First-principles data

## rubidium auride (space group No. 225)
r2SCAN meta-GGA results
volume: 42.1 Å3/atom
observed: RbAu (Pm-3m): volume = 34.64 Å³/atom (diffraction)

## NbSbO$_{4}$ (space group No. 52)
r²SCAN with independent particles and HSE06's gap results
electronic contribution to the relative permittivity at the independent-particle level: 5.26
Abbe number (ν$_{d}$): 18.0
variation of the optical absorption onset with polarisation: 0.08 eV
optical absorption coefficient α at 589 nm: 0.00 per μm

## Sr$_{3}$MgGe$_{2}$O$_{8}$ (space group No. 14)
r2SCAN meta-GGA results
highest hole effective mass in any crystal direction: 30.65 m0
separation ΔE between the top valence band and the next lower band at the hole band edge: 0.00 eV
minimum energy separation to the next conduction band for states near the CBM: 1.10 eV
minimum splitting between the top two valence bands near the VBM: 0.00 eV
abs(E$_{c}$↑ − E$_{c}$↓): 0.00 eV
energy separation between the VBM and the opposite-spin valence band edge: 0.00 eV

## RbMg2As2H (space group I4mm)
r2SCAN meta-GGA results
theoretical density: 3.27 g/cm³
decomposition energy (negative if stable): 12 meV per atom

## MgPdCuBe (space group P4/nmm)
r2SCAN meta-GGA results
bulk resistivity at room temperature: 7.1 micro-ohm cm

## SrPt$_{3}$B$_{2}$ (space group No. 191)
r2SCAN meta-GGA results
heat of formation: -0.54 eV atom⁻¹

## Zr$_{2}$Se$_{3}$ (space group No. 160)
r²SCAN+D4 results
remark: the magnetic order is undecided
maximum on-site magnetic moment: 0.36 μ_B
μ_0M_s: 0.17 T
absolute DOS spin polarization at E$_{F}$: 37 %
energy advantage of parallel spin alignment over the best alternative arrangement: 2 meV per magnetic atom

## In3SeS2 (space group Cm)
r²SCAN+rVV10 results
max(⟨m$_{e}$*⟩, ⟨m$_{h}$*⟩): 0.39 m0

## Tl$_{4}$OF$_{2}$ (space group No. 166)
r²SCAN+rVV10 results
heat of formation: -1.23 eV atom⁻¹

## CaHgPb$_{2}$ (space group No. 123)
r2SCAN meta-GGA results
width of the energy window where the principal components of Re ε differ in sign: 0.00 eV
C*$_{ab}$: 4
L* colour parameter: 90
a*: 2
b* component in CIE L*a*b* color space: 3
minimum plasma energy over polarizations: 6.48 eV

## Hf$_{3}$N$_{2}$S (space group No. 187)
phonons alone in PBEsol, at 300 K results
electronic mean free path ℓ at T = 300 K: 11.5 nm

## AsTeI (space group No. 160)
HSE06 hybrid DFT results
calculated E$_{g}$^dir: 1.61 eV

## InAsTe3 (space group R3m)
r²SCAN+rVV10 results
theoretical density: 6.40 g/cm³
cohesive energy E$_{c}$: 2.82 eV atom⁻¹

## Na$_{3}$La$_{3}$Sn$_{2}$Se$_{8}$ (space group No. 160)
r2SCAN meta-GGA results
heat of formation: -1.63 eV atom⁻¹

## Na$_{3}$(BF$_{4}$)F$_{2}$ (space group No. 82)
r²SCAN+rVV10 results
magnetic moment: 0.00 μB/atom

## BaPb$_{2}$Sb$_{2}$ (space group No. 160)
r²SCAN+rVV10 results
theoretical density: 7.13 g/cm³
decomposition energy (negative if stable): 45 meV per atom
cohesive energy E$_{c}$: 3.36 eV atom⁻¹